{"compound": "Sn2SiGe3N8", "space_group": "Cm", "method": "AM05", "mean atomic volume [Å³ per atom]": 11.0}
{"compound": "sodium bismuth selenide (NaBiSe2)", "space_group": "R-3m", "method": "PET-MAD-S 1.6 (machine-learned potential)", "mean atomic volume [Å³ per atom]": 27.1}
{"compound": "gadolinium silver sulfide (GdAgS2)", "space_group": "R3m", "system": "-2.4% biaxial strain in the (0001) plane", "method": "MACE-MPA-0 (machine-learned potential)", "mean atomic volume [Å³ per atom]": 26.2, "experiment": "unstrained GdAgS2 (P21): volume = 22.65 Å³/atom (diffraction)"}
{"compound": "Ta-Ag compound TaAg3", "space_group": "Pm-3m", "method": "PET-MAD-S 1.6 (machine-learned potential)", "mean atomic volume [Å³ per atom]": 17.2}